Computed values

Bi4Te4I3Cl (Cm) | r2SCAN+D3(BJ) | formation energy -0.6 eV per atom
TaNbMo2C3 (R3m) | PBEsol | formation energy -0.3 eV per atom
TiNiAg (I4mm) | HSE06 (remark: without LO-TO splitting) | highest zone-center phonon 264 cm⁻¹
magnesium metasilicate post-perovskite | LDA | volume 8 Å³ per atom; vs experiment: MgSiO3 (Pbca): volume 10.41 Å³/atom (diffraction)
KHf2N3 (P-3m1) | vdW-DF-cx | volume 14 Å³ per atom
LaZrPd2 (P4/mmm) | r2SCAN | volume 22 Å³ per atom
InAl5N4As2 (R3) | GW (G₀W₀@r2SCAN) | calculated smallest direct gap 2.691 eV
InAl4As3Bi2 (Imm2) | PBEsol | formation energy -0.1 eV per atom
HfZr3Ti2N6 (P-3m1) | PBEsol | density of states within about 0.4 eV of the Fermi level 0.359 states/eV per atom | shear modulus (Hill average) 171.8 GPa | Young's modulus (Hill average) 426.6 GPa | elastic constant C11 483.7 GPa | elastic constant C12 143.4 GPa | elastic constant C13 191.8 GPa
K2PbSSe (P21/m) | PBEsol | elastic Debye temperature 136.9 K
ditantalum silicide (Ta2Si) (P4/nmm) | r2SCAN | density of states within about 0.2 eV of the Fermi level 0.461 states/eV per atom | Drude plasma energy (mean over directions) 4.797 eV | Drude plasma energy (in the basal plane) 5.230 eV | resistivity times mean free path, ρλ (mean over directions) 12.86 10⁻¹⁶ Ω m² | resistivity times mean free path, ρλ (in the basal plane) 11.34 10⁻¹⁶ Ω m²
Hf2MoSiC4 (P3m1) | PET-OMAD-S (machine-learned potential) | shear modulus (Hill average) 45.24 GPa | Young's modulus (Hill average) 125.2 GPa | elastic constant C11 245.5 GPa | elastic constant C12 130.5 GPa | elastic constant C13 143.7 GPa | elastic constant C33 289.4 GPa
TiMnIr8 (P4/m) | PBEsol | bulk modulus 322 GPa
Swarts reagent (SbF3) (Ama2), at 1 GPa | GW (G₀W₀@PBEsol) (remark: doubtful: the step to a band edge, which was taken from another method's bands, may not hold here) | calculated band gap 6.8 eV; vs experiment: SbF3 (Ama2) at ambient pressure: optical gap 4.3 eV (UV-vis-NIR absorption edge)
Cu2CdSnS2Te2 (Fmm2), at 1 GPa | r2SCAN+SOC | volume 25 Å³ per atom
Cs2Al2P2S (C2/m), +1% biaxial strain in the (001) plane | HSE06 | lowest optical phonon at the zone centre (negative if imaginary) 49.46 cm⁻¹